DFT results

* orthorhombic LaPd₄Ga (Cmmm): HSE06 hybrid DFT density of states within about 0.4 eV of the Fermi level 0.280 states/eV per atom, shear modulus (Hill average) 42.93 GPa, Young's modulus (Hill average) 115.7 GPa, Poisson's ratio (Hill average) 0.347
* L12 Pt₃Ag (Pm-3m), zirconium atom occupying a platinum lattice site, on 1 of 24 sublattice sites: DFT (PBEsol) (remark: doubtful) substitution energy -3.34 eV
* Fr2HCl (R-3m), neutral Cl vacancy, 28-atom cell: r2SCAN meta-GGA net spin moment of the cell 1 μB, largest spin moment on one atom 0.019 μB
* MgRh2PdB (P4/mmm), neutral B-on-Pd antisite, 30-atom cell, from the pure elements: HSE06 hybrid DFT (remark: doubtful: it includes the strain energy of another functional's geometry) formation energy 0.73 eV
* monoclinic TaNbSn₃S₇Se₃ (Cm): OFR2 (remark: doubtful: it includes the strain energy of another functional's geometry) energy of mixing from Nb2Sn3S7Se3 and Ta2Sn3S7Se3 in the Cm structure -1.018 meV/atom
* hexagonal ordered LaAs₀.₅Sb₀.₅ (P6₃/mmc), neutral antimony vacancy, pure-element reservoirs, 32-atom supercell: r2SCAN meta-GGA formation energy 3.22 eV
* tetragonal TiTaNbRh (P4mm): MVS density of states within about 0.4 eV of the Fermi level 0.719 states/eV per atom
* tetragonal Lu₂BiO₂(101) slab (I4/mmm), 3.6 Å thick: r²SCAN+D3(BJ)-ATM surface energy 1.05 J/m2
* Nb2Te3 (P21/m), neutral Te vacancy (5-fold site), 30-atom cell: HSE12s density of states within about 0.4 eV of the Fermi level 0.374 states/eV per atom
* orthorhombic NaLaTi₂O₆ (Pmn2₁), neutral lithium interstitial, 40 atoms per supercell: r2SCAN meta-GGA (remark: doubtful) net spin moment of the cell 0.403 μB, largest spin moment on one atom 0.054 μB
* monoclinic ordered BiSbS₁.₅Te₁.₅ (P2/m): HSE06+D3 calculated band gap 0.43 eV
* tetragonal Sr₂Au₄Ge₃As (P-4m2), neutral germanium vacancy (4-fold site), 30 atoms per supercell: r2SCAN meta-GGA density of states within about 0.4 eV of the Fermi level 0.374 states/eV per atom
* hexagonal YInO₃ (P6₃cm): r2SCAN meta-GGA calculated widest gap near the Fermi level 2.636 eV, calculated gap between filled and empty levels 2.636 eV; vs experiment: band gap = 3.8 eV (powder, diffuse reflectance edge)
* hexagonal ordered Mn₅Ge₁.₅Si₁.₅ (P-62m), neutral manganese vacancy (next to 3 Ge, 2 Mn and 3 Si), 32 atoms per supercell: DFT (PBEsol) density of states within about 0.4 eV of the Fermi level 0.929 states/eV per atom, spin polarisation near the Fermi level -0.21 %, net spin moment of the cell 43.21 μB, largest spin moment on one atom 2.789 μB
* triclinic Ta₂NbMo₂S₁₀ (P1), antimony atom occupying a sulfur lattice site (site 5 of 10), on 1 of 20 sublattice sites: rev-vdW-DF2 (remark: doubtful: it includes the strain energy of another functional's geometry) substitution energy 2.50 eV
* Ba2CaScTi2O9 (P-3m1): DFT-LDA volume 12.4 Å³/atom